DFT results

compound, space group, system, functional, result, observed
Mg6SSe5, P3m1, -, PET-OMat-S (machine-learned potential), mean atomic volume 26 A^3/atom, -
tetragonal Na5PF2, P4/mmm, -, PBE+D3(BJ), DOS within ~0.2 eV of EF 0.062 states/eV per atom, -
cubic TaCu, Pm-3m, -, LAK, ⟨vF⟩ 3.390 10⁵ m/s, -
rock-salt HfN, Fm-3m, -, optB88-vdW, C44 112.9 GPa; Hill-averaged Poisson ratio 0.262; longitudinal wave velocity of the polycrystalline aggregate 5.922 km s⁻¹; aggregate shear-wave velocity VS 3.365 km s⁻¹; ΘD (elastic) 490.0 K, "C44 150 GPa (295 K, neutron scattering), Poisson's ratio 0.28 (sound velocity), Debye temperature 421 K (B1, calorimetric, computed per mole of metal atoms, not per mole of all atoms, low-temperature specific heat)"
InAl2BP4, R3m, -, DFT (LDA), frequency of the lowest Γ-point optical mode (negative values denote imaginary frequencies) 55.55 cm^-1, -
orthorhombic TiNbO4, Cmmm, uniaxial [001] strain of +2%, DFT-PBE, mean atomic volume 11 A^3/atom, -
HPbOCl, Pnma, +4.5% shear strain between [001] and [010], HSE06@PBE, calculated electronic band gap 4.3 eV, -
orthorhombic TiSi2O6, C222, -, DFT-PBEsol, calculated minimum direct band gap 4.262 eV, -